Calculated properties

## orthorhombic Ti3VSi8 (#38)
PET-OMat-S (machine-learned potential) results
volume per atom: 14.0 A^3/atom

## ScNbO4 (P21/c)
GGA-PBEsol results
hole effective mass (harmonic mean over directions): 0.927 m0

## hexagonal MoSSe (#187), -1% uniaxial strain parallel to [11-20]
HSEsol results
calculated bandgap energy: 1.24 eV
measured: MoSSe (Janus 1H monolayer, P3m1): optical gap = 1.75 eV (monolayer, 77 K, photoluminescence)

## chromatite (calcium chromate), biaxial ε∥ = +0.75%, (001) plane
GGA-PBE results
electron effective mass: 1.42 m0

## trigonal Hf3W3Al2C4 (#164)
GGA-PBE results
volume per atom: 13.6 A^3/atom

## Zr4HfC2N3 (I4/mmm)
r²SCAN results
electronic DOS in a window of about ±0.2 eV centered on the Fermi energy: 0.248 states/eV per atom

## monoclinic Nb4SeTe7 (#6)
rev-vdW-DF2 results
ΔEf: -0.48 eV atom⁻¹

## half-Heusler LiMgBi
LDA results
ΔEf: -0.48 eV atom⁻¹

## Ba2In2O5 (Ima2), +2% uniaxial strain along [100]
HSE06@PBE results
calculated minimum direct energy gap: 2.195 eV
measured: Ba2In2O5 (Ima2): optical gap = 2.94 eV (at an unstated temperature, by diffuse reflectance spectroscopy, on a polycrystal)

## NaBiO2 (R-3m)
MACE-MPA-0 (machine-learned potential) results
ΔEf: -1.29 eV atom⁻¹

## cubic Pt7Li (#225)
PET-OMat-S (machine-learned potential) results
ΔEf: -0.26 eV atom⁻¹

## monoclinic WMoSi4 (#12), [001] axis strained by +3%, remaining dimensions unchanged
LDA results
electronic DOS in a window of about ±0.2 eV centered on the Fermi energy: 0.098 states/eV per atom

## orthorhombic BaTaInSi2 (#65)
PET-OMat-S (machine-learned potential) results
frequency of the lowest Γ-point optical mode (negative values denote imaginary frequencies): -38.65 1/cm

## monoclinic nickel gallium sulfide (NiGa2S4) (#12), +1.5% uniaxial strain parallel to [010]
LDA results
maximum local spin moment: 0.833 μB

## tetragonal Rb2InGaSe4 (#121)
GGA-PBEsol results
volume per atom: 28.6 A^3/atom

## FeCo3 (Cmmm), +2.25% uniaxial strain along [001]
EAM (force field) results
volume per atom: 11.3 A^3/atom

## tetragonal Sr2HfNbO6 (#83)
MACE-MPA-0 (machine-learned potential) results
frequency of the lowest Γ-point optical mode (negative values denote imaginary frequencies): 44.58 1/cm

## cubic Cs2NaAlH6 (#225)
revPBE results
volume per atom: 17.1 A^3/atom

## monoclinic K2Mn2Nb4O13 (#12)
PBE+U results
volume per atom: 15.1 A^3/atom

## tetragonal KSrZrNbO6 (#129), biaxial ε∥ = +2.25%, (001) plane
GGA-PBEsol results
mean in-plane stress σ∥ (positive = tensile): 8.210 GPa

## cubic Sn2HfTiO6 (#225)
TPSS results
volume per atom: 13.0 A^3/atom

## orthorhombic zinc diselenite (ZnSe2O5) (#60)
HSE results
calculated bandgap energy: 4.29 eV

## NiPt (P3m1)
GGA-PBE results
electronic DOS in a window of about ±0.2 eV centered on the Fermi energy: 1.536 states/eV per atom
spin polarisation in the vicinity of the Fermi level: -63.32 %
maximum local spin moment: 0.821 μB
measured: Ni0.5Pt0.5 (alloy, Fm-3m): ordered moment = 0.28 μB (for Ni, magnetic diffuse neutron scattering)

## cubic TaNiSi (#216)
LDA results
electronic DOS in a window of about ±0.2 eV centered on the Fermi energy: 0.723 states/eV per atom
average band velocity magnitude at EF: 3.857 10⁵ m/s
modulus of rigidity (Hill average): 86.30 GPa
VRH Young's modulus: 229.0 GPa
C11: 330.9 GPa
C12: 164.8 GPa

## monoclinic Ca2Ti2MnO8 (#12), biaxial ε∥ = +2%, (001) plane
r2SCANh results
remark: doubtful: the step to a band edge, which was taken from another method's bands, may not hold here
calculated bandgap energy: 3.62 eV

## trigonal VPt2Se4Te2 (#164), biaxial ε∥ = +2%, (0001) plane
PBE+D3(BJ) results
electronic DOS in a window of about ±0.2 eV centered on the Fermi energy: 0.534 states/eV per atom
spin polarisation in the vicinity of the Fermi level: 68.55 %
maximum local spin moment: 1.714 μB
strain energy: 7.306 meV/atom
mean in-plane stress σ∥ (positive = tensile): 2.680 GPa

## rhodplumsite (Rh3Pb2S2), biaxial ε∥ = +2%, (0001) plane
MACE-MPA-0 (machine-learned potential) results
volume per atom: 19.9 A^3/atom

## Nb4C3Si (P63/mmc), -3% uniaxial strain along [0001]
r2SCAN+rVV10 results
remark: doubtful
electronic DOS in a window of about ±0.4 eV centered on the Fermi energy: 0.330 states/eV per atom

## rhombohedral Hg2SeTe (#160)
MACE-MPA-0 (machine-learned potential) results
remark: without LO-TO splitting
top zone-centre optical mode: 140 1/cm

## orthorhombic Ni2PdIn3 (#65)
GGA-PBEsol results
electronic DOS in a window of about ±0.2 eV centered on the Fermi energy: 0.483 states/eV per atom

## SnBi2Te4, sheet, on the lattice of GeBi2Te4
WC results
calculated bandgap energy: 0.76 eV

## monoclinic Cr3Se4 (C2/m), +1% uniaxial strain along [010]
MS2 results
magnetic moment per atom: 1.43 μ_B/atom